Calculated properties

We ran r2SCAN on trigonal NbTa2O6 (space group P-3m1) and found that its cell volume per atom is 10 Å3/atom. When cubic BaTiO3 (space group Pm-3m) (+1.5% uniaxial strain along [111]) is calculated with PET-OMAD-S (machine-learned potential), the cell volume per atom is 13 Å3/atom. In the lab, unstrained BaTiO3 (Pm-3m) shows a volume of 12.86 Å³/atom (diffraction). We ran PET-OMat-S (machine-learned potential) on tetragonal CuNi3Zn4 (space group I4/mmm) (+1.6% (001) biaxial strain) and found that its cell volume per atom is 12 Å3/atom. We ran PET-OMat-S (machine-learned potential) on trigonal Ga2AlNSb2 (space group P3m1) and found that its cell volume per atom is 23 Å3/atom.